Simulation summary

Crystal; Space group; Case; Functional; Average volume per atom [Å^3/atom]; lab value
rhombohedral CdHfBr₆; #146; -; PBE+D3(BJ); 31; -
orthorhombic Au₂PbP₂; #63; -1.5% isotropic strain within the (001) plane; vdW-DF-cx; 21; unstrained Au2PbP2 (Cmcm): volume 20.64 Å³/atom (diffraction)
monoclinic InTl₂GaSe₄; #10; +1.5% isotropic strain within the (001) plane; PET-OMAD-S (machine-learned potential); 26; -
tetragonal AlGaP₂; #115; -; GFN1-xTB (tight binding); 22; -
monoclinic Ti₂VCN₂; #12; -1.5% isotropic strain within the (100) plane; DFT-PBEsol; 9; -
lime (CaO); -; -; DFT-PBE; 14; volume 13.94 Å³/atom (298 K, diffraction)
monoclinic CdMnTe₂; #8; -1.5% isotropic strain within the (001) plane; DFT-PBE; 33; -
tetragonal WMoO₆; #103; -1% isotropic strain within the (100) plane; DFT-PBE; 14; -
MgCdZn2O4; Pmm2; -; DFT-PBE; 13; -
trigonal RhNi₂; #164; -; DFT-PBE; 12; -
monoclinic TaNb₂VO₁₀; #6; at 4.5 GPa; DFT-PBE; 13; -
trigonal WCoAl; #151; -; BLYP; 14; -
zinc-blende GeC; F-43m; -; DFT-PBE; 12; -
Li2AgAl3O6; C2/m; -0.8% biaxial strain in the (001) plane; MACE-MPA-0 (machine-learned potential); 9; -
orthorhombic RuCuAl₂; #38; -; PET-OMat-S (machine-learned potential); 13; -
monoclinic InBAl₂N₄; #8; -; PET-OMAD-S (machine-learned potential); 10; -
rhombohedral Y₂ScInN₄; #160; +1% isotropic strain within the (112̄0) plane; PET-OMat-S (machine-learned potential); 14; -
TaNbC; P-3m1; +1.5% biaxial strain in the (11-20) plane; optB86b-vdW; 14; -
monoclinic IrNi₂Cu₂Al₅; #8; -; PET-OMat-S (machine-learned potential); 14; -
pyrochlore Y2Hf2O7; Fd-3m; -2% uniaxial strain along [001]; DFT-r2SCAN; 13; -
trigonal Si₆GeSn₅; #156; -; DFT-PBEsol; 27; -
rhombohedral NiAg; #166; -; SevenNet-0 (machine-learned potential); 14; -
monoclinic TiPdSi₂; #11; -; DFT-PBEsol; 15; -
orthorhombic ZrVN; #31; -; MACE-MPA-0 (machine-learned potential); 13; -